Computed values

| crystal | space group | system | functional | remark | result | experiment |
|---|---|---|---|---|---|---|
| Ba2LaRuS3O3 | Fmm2 | - | r2SCAN+D3(BJ)-ATM | - | net magnetization 0.30 μB per atom | - |
| PdRh | - | film, in (11$\bar{2}$0) orientation,, about 10 Å thick | PBEsol | - | workfunction 4.91 eV | - |
| SSeSiSn$_{2}$Te$_{2}$ | No. 8 | - | HSE06 | - | computed VBM–CBM gap 1.04 eV | - |
| Fe$_{3}$MoSi$_{2}$ | No. 123 | - | SevenNet-l3i5 (machine-learned potential) | - | atomic volume 11.8 Å³ per atom | - |
| Ge$_{4}$Si$_{3}$Sn$_{5}$ | No. 8 | neutral missing Si atom ($\mathrm{V_{Si}}$) (next to 3 Ge and 1 Si), 36-atom cell, from the pure elements | HSE06 | doubtful: it includes the strain energy of another functional's geometry | defect formation energy 0.50 eV | - |
| MgScTi4Co6 | I4/mmm | - | rVV10 | - | net magnetization 0.26 μB per atom | - |
| Ag$_{4}$Sr | No. 139 | (100) surface plane, 8.6 Å film | r²SCAN | - | surface formation energy 0.75 J m⁻² | - |
| Al$_{2}$Co$_{3}$Nb | No. 123 | (101) surface plane, 10.6 Å film | r²SCAN | - | mean NN distance 2.431 angstrom; z$_{max}$ − z$_{min}$ of the slab's atomic positions 9.689 angstrom; minimum atomic pair distance r$_{min}$ 2.378 angstrom | - |
| Co$_{4}$GaSc$_{5}$ | No. 123 | (110) surface plane, 6.6 Å film | r²SCAN | - | average DOS within approximately ±0.2 eV of the Fermi level 0.666 states/eV per atom; spin polarisation of the electronic states near the Fermi level -16.30 %; largest local spin magnetic moment μ$_{spin}$ 1.493 μ_B | - |
| LuO$_{2}$Rb | No. 194 | (11$\bar{2}$0) surface plane, 8.5 Å film | HSE06 | - | valence band maximum below the vacuum level 3.56 eV | - |
| Cu$_{2}$GeTe$_{4}$Zn | No. 121 | Co dopant on a Cu site ($\mathrm{Co_{Cu}}$), 1 in 8 | PBEsol | doubtful | energy of substitution 0.82 eV | - |
| BrLuO | No. 166 | - | rVV10 | - | atomic volume 20.2 Å³ per atom | BrLuO (P4/nmm): volume = 19.73 Å³/atom (293 K, diffraction) |
| Au$_{4}$CaPd$_{2}$ | No. 139 | (101) surface plane, 8.4 Å film | r²SCAN | - | workfunction 4.93 eV | - |
| TaNb3W2C3 | P3m1 | neutral Nb vacancy (site 3 of 3), 36-atom cell | r²SCAN | - | average outward displacement of the defect's nearest neighbors -0.004 angstrom; largest atomic shift in the host crystal 0.096 angstrom | - |
| 4H-SnS2 | P63mc | As substituting for Sn, 1 in 8 | r²SCAN | doubtful: it includes the strain energy of another functional's geometry | energy of substitution 1.92 eV | - |
| Ca$_{3}$LaSr$_{2}$Te$_{6}$ | No. 12 | neutral La-on-Sr antisite defect ($\mathrm{La_{Sr}}$), 36-atom cell | r²SCAN | - | average outward displacement of the defect's nearest neighbors -0.027 angstrom; largest atomic shift in the host crystal 0.079 angstrom | - |